Calculated properties

rocksalt titanium carbide (001) surface (Fm-3m), 8.6 Å film
functional: PBEsol
work function: 4.52 eV
measured: work function 3.8 eV ((001) face, experiment quoted from Oshima et al.)

Pt2Si (I4/mmm), (101) surface, 9.8 Å film
functional: r²SCAN
work function: 4.95 eV
measured: Pt2Si (I4/mmm): work function 5.6 eV

PtCu intermetallic (P4mm), (110) surface, 5.8 Å film
functional: PBE
work function: 5.28 eV

BaSi2 (barium disilicide) (P6/mmm), (11-20) surface, 6.1 Å film
functional: LDA
work function: 3.49 eV

VSe2, sheet, under +1.6% of biaxial strain in its plane
functional: PBEsol
work function: 5.04 eV

L12 TiNi3 (111) surface, 4.1 Å film
functional: LDA
work function: 5.05 eV

WMoN2 (tungsten molybdenum nitride) (P-3m1), (10-10) surface, 9.8 Å film
functional: PBE
work function: 4.42 eV

Ru2B3 (ruthenium boride) (P6_3/mmc), (10-10) surface, 10.0 Å film
functional: PBEsol
work function: 5.10 eV